CaCoPtSi2 (I-4m2) by HSE → calculated band-gap energy 0.00 eV
CuAl₈ (I4/mmm), +1% biaxial strain parallel to (001) by r²SCAN+rVV10 → DOS within ~0.2 eV of E_F 0.309 states/eV per atom, ΔE vs. the undeformed cell 2.092 meV/atom, average in-plane stress (tensile positive) 2.125 GPa
ReMo₂Se₄Te₂ (P3m1) by rev-vdW-DF2 → mass density 7.659 g/cm^3, mean NN distance 2.600 Å, lattice parameter a 3.413 Å, length of lattice vector c 20.40 Å, average nearest-neighbor distance at the 6-coordinate Re site 2.526 Å
ordered Ge₀.₈₇₅Si₀.₁₂₅ (P4̄3m) by GFN1-xTB (tight binding) → volume 24.0 Å³/atom
CdCoO₂ (P4/nmm) by HSE (remark: not the ground state) → calculated band-gap energy 0.00 eV
2H-CuCrO₂, ++−− spin pattern by WC → calculated band-gap energy 1.08 eV; vs lab value: CuCrO2 (R-3m): band gap = 3.2 eV
InGa₃Al₄N₈ (P3m1) by r²SCAN → direction-averaged hole mass m_h (harmonic mean) 0.819 mₑ
hexagonal Eu₂O₃ by PBEsol+SOC → total magnetic moment per atom 2.38 μB/atom
Ba₂Pt₃CuSn₄ (P4̄m2) by GGA-PBEsol (remark: without LO-TO splitting) → highest optical phonon frequency at Γ 176 cm-1
CsVCl3 (P63/mmc), +1% biaxial strain in the (0001) plane by PET-OMat-S (machine-learned potential) → ΔE vs. the undeformed cell 0.499 meV/atom, average in-plane stress (tensile positive) 0.267 GPa
ordered In₂.₅Ga₀.₅S₄ (I4̄) by MACE-MPA-0 (machine-learned potential) → softest optical mode frequency at q = 0 (negative if unstable) 32.90 cm-1
Sn₅SSe₃Te (R3m), under an applied pressure of 3 GPa by GGA-PBEsol → lattice parameter a 4.164 Å, length of lattice vector c 50.66 Å, mass density 6.484 g/cm^3, mean NN distance 2.916 Å, shortest Se nearest-neighbour distance 2.926 Å, largest Se–ligand distance in the first coordination shell 2.933 Å
ZnGeO₃ ilmenite by HSE06+BSE → 589 nm reflectivity 11.38 %, refractive index n (λ = 589 nm) 2.018
MgSc2SnO6 (R3) by LDA → conduction-band effective mass 0.56 mₑ
rhombohedral Po by HSE03 → volume 36.4 Å³/atom; vs lab value: volume = 36.61 Å³/atom (diffraction)
SrRuCuZn (R3m) by PET-OMat-S (machine-learned potential) → enthalpy of formation 0.06 eV atom⁻¹
Ru3RhPt2 (P3m1) by MACE-MPA-0 (machine-learned potential) → enthalpy of formation 0.01 eV atom⁻¹
Rb₃AgH₄ (Imm2) by TPSS → calculated band-gap energy 2.44 eV
CoNiSi₂ (Pmc2₁) by r²SCAN (remark: doubtful) → lattice parameter a 3.117 Å
ScHSSe (Cmc2₁), +3% biaxial strain parallel to (010) by r²SCAN+D3(BJ) → lattice parameter a 3.928 Å, b-axis length 17.34 Å, length of lattice vector c 5.226 Å, mass density 2.929 g/cm^3, mean NN distance 2.040 Å, shortest S nearest-neighbour distance 2.609 Å
LiIrPb2O6 (R3) by MS2 → DOS within ~0.2 eV of E_F 0.408 states/eV per atom
ordered PbS₀.₅Te₀.₅ (R3̄m), R3̄m site ordering, fraction of unlike pairs = 38% by PET-OMAD-S (machine-learned potential) → volume 29.4 Å³/atom
MnCo₄Al₅ (P4/mmm) by SevenNet-0 (machine-learned potential) → G_VRH 75.73 GPa, isotropic Young's modulus in the Voigt–Reuss–Hill (VRH) scheme 199.4 GPa, c11 242.5 GPa, c12 154.4 GPa, c13 151.9 GPa, c33 232.9 GPa
Cd7HgSe7Te (P3m1) by GGA-PBEsol → enthalpy of formation -0.48 eV atom⁻¹
K3CrO8 (I-42m) by AM05 → volume 14.5 Å³/atom; vs lab value: volume = 14.14 Å³/atom (173 K, diffraction)
FeCo₂PtN (P4/mmm), under an applied pressure of 9 GPa by LDA → calculated band-gap energy 0.00 eV
CoNi₂Hg (P4/mmm), fixed CoNi₂Zn cell by GGA-PBEsol → DOS within ~0.2 eV of E_F 0.879 states/eV per atom, mean magnitude of the group velocity on the Fermi surface 3.028 10⁵ m/s, spin polarisation in the vicinity of the Fermi level -58.98 %, G_VRH 111.9 GPa, isotropic Young's modulus in the Voigt–Reuss–Hill (VRH) scheme 305.0 GPa, c11 624.5 GPa
In₂BNP₂ (Cm) by r²SCAN+rVV10 → DOS within ~0.2 eV of E_F 0.026 states/eV per atom
Sn5S6Te4 (P3m1) by HSE06+D3(BJ) → calculated band-gap energy 0.00 eV
Li₉NO₃ (Pm3̄m) by MACE-MPA-0+D3(BJ) (machine-learned potential) → polycrystalline longitudinal sound velocity 9.885 km/s, transverse acoustic velocity v_T in polycrystalline form 5.981 km/s, Θ_D (elastic) 984.2 K
Sc2Ir3PdSi4 (P-4m2) by GGA-PBEsol → DOS within ~0.2 eV of E_F 0.409 states/eV per atom, G_VRH 52.99 GPa, isotropic Young's modulus in the Voigt–Reuss–Hill (VRH) scheme 145.3 GPa, c11 234.7 GPa, c12 143.1 GPa, c13 166.2 GPa
Ba₅Sn (P4/mmm) by PET-OMat-S (machine-learned potential) (remark: without LO-TO splitting) → highest optical phonon frequency at Γ 89 cm-1